First-principles data

compound & symmetry & system & method & volume [Å³ per atom] & experimental value \\
\hline
Co-Fe-Al compound CoFeAl & I4mm & - & EAM (force field) & 12.6 & - \\
C$_6$H$_4$Br$_2$O$_2$S & Pc & biaxially strained by -1% in the (001) plane & r2SCAN+D3(BJ)-ATM & 13.4 & - \\
FeWO$_4$ (iron tungsten oxide) & P$\bar{1}$ & - & MACE-MPA-0 (machine-learned potential) & 12.1 & FeWO4 (P2/c): volume = 11.66 Å³/atom (diffraction) \\
Mn-Fe-Co-Ni compound MnFe$_4$Co$_4$Ni & P4mm & - & PET-OMat-S (machine-learned potential) & 11.1 & - \\
Se2S & P1 & -1.2% biaxial strain in the (001) plane & r2SCAN+D3(BJ) & 29.0 & - \\
GdY$_3$Lu$_4$O$_{12}$ (gadolinium yttrium lutetium oxide) & Pm & - & PBEsol & 13.3 & - \\
ilmenite SnZnO$_3$ & - & +1% uniaxial strain parallel to [0001] & PET-OMat-S+D3(BJ) (machine-learned potential) & 11.7 & - \\
WLa$_4$As$_2$Te & P2/m & - & PBEsol & 29.1 & - \\